First-principles data

compound  space group  system  functional  remark  result  measured
tetragonal BaCo$_{2}$Ge$_{2}$  I4/mmm  with the lattice vectors of CaCo$_{2}$Ge$_{2}$  MACE-MPA-0 (machine-learned potential)  -  softest optical mode frequency at q = 0 (negative if unstable) 130.7 cm^-1  -
tetragonal Si$_{5}$CGe$_{4}$  I$\bar{4}$m2  under 3 GPa  MACE-MPA-0 (machine-learned potential)  without LO-TO splitting  highest optical phonon frequency at Γ 508 cm^-1  -
cubic Cs$_{2}$CaGeCl$_{6}$  Fm$\bar{3}$m  -  WC  -  formation energy from the elements -2.02 eV per atom  -
hexagonal La$_{3}$CoAl$_{3}$Si$_{2}$  P$\bar{6}$2m  -  HSE03  -  N(E) within ~0.2 eV of E$_{F}$ 0.239 states/eV per atom  -
rhombohedral GaAl$_{2}$B$_{2}$Sb$_{5}$  R3m  -  CAM-B3LYP  -  calculated bandgap 2.64 eV  -
RuRh3Al4  P4/mmm  -  vdW-DF-cx  -  average volume per atom 13.4 A^3/atom  -
MgCdSi2P4  I-4  -  r2SCAN+rVV10  -  hole effective mass m$_{h}$* harmonically averaged over directions 0.367 m0  -
chalcopyrite ZnSiP$_{2}$  -  under 2.5 GPa  r²SCAN  -  average volume per atom 18.4 A^3/atom  -
rhombohedral Pb$_{2}$SeTe  R$\bar{3}$m  -  HSE  -  calculated minimum direct band gap 0.963 eV  PbSe0.5Te0.5 (alloy, Fm-3m): band gap 0.3 eV (300 K, optical gap)
tetragonal HfSiO$_{4}$  I4$_{1}$/amd  -  r2SCAN+D3(BJ)  -  average ε$_{∞}$ 3.705; n$_{∞}$ (orientational average) 1.925; birefringence Δn (n$_{e}$ − n$_{o}$) 0.051  HfSiO4 (phase not stated): electronic permittivity 3.8
monoclinic Cs$_{2}$AcLaTeS$_{3}$  Pm  -  r²SCAN  -  formation energy from the elements -2.07 eV per atom  -
orthorhombic In$_{4}$GaPAs$_{4}$  Imm2  -  r2SCAN+rVV10  -  calculated bandgap 0.33 eV  -
Si3GeSn2  I-4m2  -  r2SCANh  -  calculated bandgap 0.95 eV  -
cubic Pd$_{7}$Cu  Fm$\bar{3}$m  -  PBEsol+DMFT  -  largest lasting magnetic moment of any d shell in the paramagnetic regime 0.119 Bohr magnetons; largest equal-time local magnetic moment of any d shell 0.708 Bohr magnetons; quasiparticle mass renormalization 1.213  -
tetragonal Mo$_{2}$IrRh  I4/mmm  -  optPBE-vdW  -  N(E) within ~0.2 eV of E$_{F}$ 0.557 states/eV per atom; mean magnitude of the group velocity on the Fermi surface 6.762 10⁵ m/s  -
orthorhombic Tl$_{3}$NbO$_{4}$  Imm2  under 2 GPa  r²SCAN  -  unit-cell edge length a 6.093 angstrom; lattice parameter b 8.260 angstrom; cell parameter along the c axis 6.344 angstrom; theoretical density 8.010 g/cm^3; mean nearest-neighbour (NN) spacing 2.066 angstrom; minimum distance from Tl to its nearest neighbors 2.418 angstrom  -